Formula & Space group & System & Theory & Remark & Result & experiment \\
\hline
hexagonal yttrium orthoaluminate & - & - & optB88-vdW & - & formation energy per atom -3.6 eV/atom & YAlO3 (perovskite, Pnma): formation enthalpy -1813.4 kJ/mol (298 K) \\
HfTi3O8 & Pm & - & RPBE & - & calculated minimum vertical band gap 3.256 eV & - \\
NbRu3Al2 & Cmmm & +1.2% uniaxial strain along [001] & GGA-PBEsol & - & cell length a 4.271 angstrom; b-axis lattice constant 12.69 angstrom; c-axis lattice parameter 3.108 angstrom; crystal density 8.870 g/cc; mean NN distance 2.614 angstrom; distance from niobium to the closest atom in its first coordination shell 2.641 angstrom & - \\
monoclinic Co4NiSi10 & C2/m & uniaxially strained by -0.8% along [001] & GFN1-xTB (tight binding) & - & mean atomic volume 14 Å^3/atom & - \\
monoclinic SnWO5 & Pm & at 16 gigapascals & GW (G₀W₀@PBE) & - & calculated minimum vertical band gap 2.125 eV & - \\
HgZnTe2 & P3m1 & +0.75% biaxial strain in the (0001) plane & DFT-LDA & - & calculated band gap Eg 0.2 eV & - \\
orthorhombic Mn4Ga3Al & Pmmm & lattice parameters set to Ti4Ga3Al values & rSCAN & - & net spin moment 1.7 μ_B/atom & - \\
Al4PAs2Sb & Pm & -2.25% biaxial strain in the (010) plane & GGA-PBEsol & without LO-TO splitting & highest Γ-point phonon frequency 432 cm⁻¹ & - \\
tetragonal Co3BN3 & P4/mmm & - & rVV10 & not the ground state; doubtful & formation energy per atom 0.3 eV/atom & - \\
GeBiSbS4 & - & nanosheet, in-plane uniaxial ε = +4%, ⊥ shortest lattice translation, other dimensions kept constant & rev-vdW-DF2 & - & total energy per atom referenced to zero strain 7.256 meV/atom; in-plane uniaxial stress (+ tensile, − compressive) 3.264 N/m & - \\
vaterite calcium carbonate (Ama2 model) & - & - & GGA-PBE & - & cell length a 8.527 angstrom; b-axis lattice constant 6.547 angstrom; c-axis lattice parameter 4.602 angstrom; crystal density 2.587 g/cc; mean NN distance 1.512 angstrom; distance from calcium to the closest atom in its first coordination shell 2.366 angstrom & a = 8.472, b = 7.157, c = 4.127 Å (293 K, diffraction, on the paper's own axes); CaCO3 (hexagonal): density 2.71 g/cm³ (single crystal) \\
cubic HfNF & F-43m & uniaxially strained by -3.6% along [111] & GGA-PBE & - & calculated band gap Eg 3.9 eV & - \\
MoWS4 & - & nanosheet & LAK & - & electron affinity χ 4.2 eV & - \\
Ba3SrCr4O12 & Pmmm & - & PBE+U & - & formation energy per atom -2.5 eV/atom & - \\
Sc2In2AlN5 & R3m & - & GGA-PBEsol & - & average electron effective mass 0.40 m_0 & - \\
tetragonal Rb2HgF4 & I4/mmm & - & HSE06@PBE & - & calculated minimum vertical band gap 5.306 eV & - \\
M'-YTaO4 & P2/c & -3.6% biaxial strain in the (001) plane & GGA-PBEsol & - & longest Y bond length in the first coordination shell 2.357 angstrom; (001) out-of-plane strain 2.613 % & - \\
rhombohedral ZnHgSSe & R3m & biaxial ε∥ = +1%, (0001) plane & PET-OMAD-S+D3(BJ) (machine-learned potential) & - & mean atomic volume 23 Å^3/atom & - \\
tetragonal WMoAgAl5 & P4/mmm & biaxial ε∥ = +3.6%, (100) plane & r²SCAN & - & near-Fermi-level density of states (DOS, window half-width ≈ 0.2 eV) 0.179 states/eV per atom; total energy per atom referenced to zero strain 26.89 meV/atom; average in-plane stress (tensile positive) 7.312 GPa & - \\
monoclinic Ga3AlP4 & Cm & biaxial ε∥ = -1%, (010) plane & r²SCAN & - & longest Ga bond length in the first coordination shell 2.358 angstrom; (010) out-of-plane strain 0.560 % & - \\
monoclinic MgZn2S3 & Cc & - & GGA-PBEsol & - & average electron effective mass 0.19 m_0 & - \\
monoclinic GaAl5P6 & Cm & uniaxially strained by -2.4% along [010] & GGA-PBEsol & - & calculated band gap Eg 1.2 eV & - \\
CaMn2Pb2 & I4/mmm & spins ferromagnetic & r²SCAN+rVV10 & - & near-Fermi-level density of states (DOS, window half-width ≈ 0.4 eV) 0.457 states/eV per atom; spin polarisation of the electronic states near the Fermi level -17.58 %; maximum local spin moment 4.077 μ_B & - \\
CLYC (CLYC) & - & - & r²SCAN & without LO-TO splitting & highest Γ-point phonon frequency 283 cm⁻¹ & - \\